DFT results

In2Al3P5 (#160) | GGA-PBE | mass per unit volume: 3.368 g/cc | average nearest-neighbour interatomic distance: 2.415 Å | cell parameter a: 4.016 Å | c-axis lattice parameter: 49.28 Å | average distance from the P site to its 4 nearest neighbors: 2.463 Å
In5GaAs6 (#8) | AM05 | volume: 27.8 A^3/atom
rutile SnO2 (P42/mnm) | DFT-LDA | me*: 0.18 m₀ [measured: electron mass = 0.3 m_e (density-of-states)]
Rb2ZnCoCl6 (#164) | SevenNet-l3i5 (machine-learned potential) | volume: 26.6 A^3/atom
cubic strontium titanium oxide, -0.8% [111] uniaxial strain | PET-OMAD-S (machine-learned potential) (remark: without LO-TO splitting) | top zone-centre optical mode: 527 cm-1 [measured: unstrained SrTiO3 (cubic perovskite, Pm-3m): highest zone-centre phonon = 546 cm⁻¹ (earlier experimental reports)]
InBNP (#156) | rSCAN | volume: 13.8 A^3/atom
HfSSe, sheet, on the lattice of MoSSe | HSE03 | calculated bandgap energy: 0.00 eV
SnGe3Te4 (R-3m), +0.8% biaxial strain in the (10-10) plane | GGA-PBE | volume: 29.3 A^3/atom
TaWNi6 (#187), (0001) in-plane biaxial strain of -0.8% | EAM (force field) | volume: 11.7 A^3/atom
Cd3F2Br2Cl2 (#69) | HSE06@PBE | calculated bandgap energy: 3.31 eV
HfSnSe4 (#65) | DFT-LDA | E_form: -0.65 eV per atom
InGaO3 (#155), ε_biax = -2.25% in the (10-10) plane, all other strains zero | GGA-PBE | E_strain: 15.32 meV atom⁻¹ | mean in-plane normal stress in the tension-positive convention: -9.397 GPa
Sr2RuSnO6 (#87) | r²SCAN | magnetization M: 0.20 μB per atom
CdMgTe2 (#156) | PBEsol+D3 (remark: without LO-TO splitting) | top zone-centre optical mode: 265 cm-1
Ca3Pb (#221), -1.6% [001] uniaxial strain | r²SCAN | volume: 31.7 A^3/atom
PtInAl2 (P-3m1) | GGA-PBEsol | electronic density of states near the Fermi level (within about 0.2 eV): 0.322 states/eV per atom | average Fermi velocity: 9.236 10⁵ m/s
Zr3C2 (#194), at 8 gigapascals | r²SCAN | electronic density of states near the Fermi level (within about 0.2 eV): 0.193 states/eV per atom
PbHgTe2 (R-3m), at 4 GPa | optB88-vdW | volume: 30.5 A^3/atom
In4PAs3 (P-43m), +0.8% uniaxial strain along [111] | r²SCAN | volume: 27.9 A^3/atom
GeSc4Te7 (#164) | r2SCAN+rVV10 | B0: 32 GPa
Zn2PCl (#156), (0001) in-plane biaxial strain of +1% | PBEsol+D3(BJ) | E_strain: 1.965 meV atom⁻¹ | mean in-plane normal stress in the tension-positive convention: 1.490 GPa
BeGeP2 (#122), [001] axis strained by +3%, remaining dimensions unchanged | HSE06@PBE | calculated lowest direct bandgap: 2.040 eV
molybdenum(IV) oxide (#225) | GGA-PBE | volume: 10.1 A^3/atom [measured: MoO2 (P21/c): volume = 10.96 Å³/atom (diffraction)]
PtPdSi2 (Pmn21), -3% uniaxial strain along [100] | DFT-LDA | electronic density of states near the Fermi level (within about 0.2 eV): 0.285 states/eV per atom